Task: estimate the DFT (r2SCAN) result for ordered IrSi<sub>0.25</sub>Ge<sub>0.75</sub> (space group R3).
Answer: bulk modulus 231 GPa

Task: estimate the PBE+U result for BaSrCoNiO<sub>5</sub> (space group Pmmm) (at p = 6 GPa) (remark: doubtful: the cell isn't fully relaxed).
Answer: net magnetic moment 0.53 μB/atom

Task: estimate the PBE+D3(BJ) result for InGaAl8Sb10 (space group Cm).
Answer: mean electron effective mass 0.07 m_e

Q: What does WC give for CoNi2Cu (space group R3m)?
A: The net magnetic moment is 0.67 μB/atom.

Task: estimate the DFT (PBE) result for 3R-LaCuO<sub>2</sub> ((0001)-plane biaxial strain: -1.5%).
Answer: lattice constant a 3.808 Å, lattice constant c 17.23 Å, density 5.400 g/cm³, mean distance to the nearest neighbour 1.972 Å, shortest distance from O to its first shell of neighbours 1.816 Å and longest distance from O to its first shell of neighbours 1.816 Å
In experiments on unstrained LaCuO2 (R-3m), a = 3.83, c = 17.1 Å (diffraction).

Q: What does DFT-LDA give for ordered AgCl<sub>0.25</sub>I<sub>0.75</sub> (space group P3m1)?
A: The volume is 27.5 Å³/atom.

Q: What does TPSS give for BaPbTiSnO<sub>6</sub> (space group P4/nmm) (remark: doubtful: it includes the strain energy of another functional's geometry)?
A: The energy relative to the F-43m order is 1.169 meV/atom.

Task: estimate the DFT (r2SCAN) result for HfTiO4 (space group R-3m).
Answer: formation energy -3.45 eV/atom
In the lab, HfTiO4 (orthorhombic alpha-PbO2 type, disordered, Pbcn) shows a formation enthalpy of -2034 kJ/mol (powder, 298 K, oxide-melt solution calorimetry with tabulated oxide enthalpies).

Q: What does DFT (PBE) give for BaSrZr<sub>2</sub>O<sub>6</sub> (space group P4/mmm) (at p = 6 GPa)?
A: The change in volume is -3.603 %.

Task: estimate the PET-OMAD-S (machine-learned potential) result for δ-HfN (remark: without LO-TO splitting).
Answer: highest zone-center phonon frequency 518 cm-1

Task: estimate the DFT (PBEsol) result for epsilon-TaN (space group P-62m).
Answer: volume 11.2 Å³/atom
Experimentally, it has a volume of 11.34 Å³/atom (diffraction).

Task: estimate the optB86b-vdW result for trigonal Te (space group P3<sub>2</sub>21) (+0.5% [1-100] uniaxial strain).
Answer: volume 33.4 Å³/atom
Experimentally, unstrained Te (P3121) has a volume of 34.00 Å³/atom (diffraction).

Q: What does DFT (PBEsol) give for KLaTi<sub>2</sub>O<sub>6</sub> (space group I-42m) ((001)-plane biaxial strain: +1.5%)?
A: The energy relative to the unstrained cell is 5.421 meV/atom and the mean in-plane stress, positive in tension is 4.853 GPa.

Task: estimate the PW91 result for Ti3VSi4 (space group Pmmm) (-1.2% uniaxial strain along [100]).
Answer: density of states within about 0.2 eV of the Fermi level 0.608 states/eV per atom

Q: What does DFT (PBE) give for ordered Cd<sub>1.5</sub>Zn<sub>1.5</sub>As<sub>2</sub> (space group P-42m)?
A: The volume is 24.0 Å³/atom.

Task: estimate the PW91 result for Ta<sub>2</sub>NbC<sub>3</sub> (space group P-3m1) (at p = 6 GPa).
Answer: density of states at the Fermi level 0.283 states/eV per atom